Calculated properties

crystal  space group  method  atomic volume [Å³ per atom]  experiment
sodium niobium oxide (NaNbO3)  Pm-3m  PBEsol  12.3  volume = 12.24 Å³/atom (diffraction)